First-principles data

| Formula | Space group | Theory | Remark | Result | experimental value |
|---|---|---|---|---|---|
| Bi2 Mg1 O6 Ti1 | R3, #146 | DFT (r2SCAN) | - | electronic permittivity 5.77; ionic permittivity 34.9; refractive index 2.40; birefringence 0.108; reflectance below the gap 0.170; electronic polarisability 18.5 Å³ per formula unit | - |
| Ce2 O7 Zr2 | Fd-3m, #227 | hybrid DFT (HSE06) | - | electronic permittivity 4.22; refractive index 2.06; birefringence 0.000; reflectance below the gap 0.119; electronic polarisability 19.2 Å³ per formula unit | - |
| N12 P6 S1 Zn4 | I-43m, #217 | hybrid DFT (HSE06) | - | electronic permittivity 4.05; refractive index 2.01; birefringence 0.000; reflectance below the gap 0.113; electronic polarisability 32.9 Å³ per formula unit | - |
| Na2 O2 Pt1 | Immm, #71 | DFT (r2SCAN) | - | electronic permittivity 4.15; ionic permittivity 3.95; refractive index 2.04; birefringence 0.428; reflectance below the gap 0.117; electronic polarisability 8.27 Å³ per formula unit | - |
| Ca2 O9 Rb2 Si3 | Pc, #7 | hybrid DFT (HSE06) | - | electronic permittivity 2.42; refractive index 1.56; birefringence 0.011; reflectance below the gap 0.047; electronic polarisability 19.9 Å³ per formula unit | - |
| SeS2 | C2 | r²SCAN and r²SCAN+rVV10 | - | electronic permittivity 6.53; ionic permittivity 0.32; refractive index 2.56; birefringence 0.902; reflectance below the gap 0.191; electronic polarisability 11.8 Å³ per formula unit | - |
| Ruddlesden–Popper BaLa2In2O7 | - | DFT (r2SCAN) | - | electronic permittivity 4.33; ionic permittivity 17.9; refractive index 2.08; birefringence 0.005; reflectance below the gap 0.123; electronic polarisability 23.1 Å³ per formula unit | - |
| Ba1 P3 Pt2 | P21/c, #14 | DFT (r2SCAN) | - | electronic permittivity 16.7; ionic permittivity 12.2; refractive index 4.08; birefringence 0.861; reflectance below the gap 0.368; electronic polarisability 27.2 Å³ per formula unit | - |
| Ca2 N1 O3 P1 | Pnma, #62 | DFT (r2SCAN) | has imaginary modes | electronic permittivity 3.39; refractive index 1.84; birefringence 0.047; reflectance below the gap 0.088; electronic polarisability 9.14 Å³ per formula unit; highest polar longitudinal frequency 1166 cm-1 | - |
| O4 Se3 Sr4 | Pm, #6 | hybrid DFT (HSE06) | - | electronic permittivity 4.04; refractive index 2.01; birefringence 0.071; reflectance below the gap 0.113; electronic polarisability 29.3 Å³ per formula unit | - |
| Ag5 F7 | P-1, #2 | PBEsol+U | has imaginary modes | electronic permittivity 12.7; refractive index 3.57; birefringence 3.381; reflectance below the gap 0.316; electronic polarisability 32.9 Å³ per formula unit; highest polar longitudinal frequency 414 cm-1 | - |
| In2 O3 | Pnma, #62 | hybrid DFT (HSE06) | - | electronic permittivity 4.96; refractive index 2.23; birefringence 0.030; reflectance below the gap 0.145; electronic polarisability 8.05 Å³ per formula unit | In2 O3 (Ia-3): electronic permittivity 3.95, refractive index 1.9985 (minimum-deviation prism) |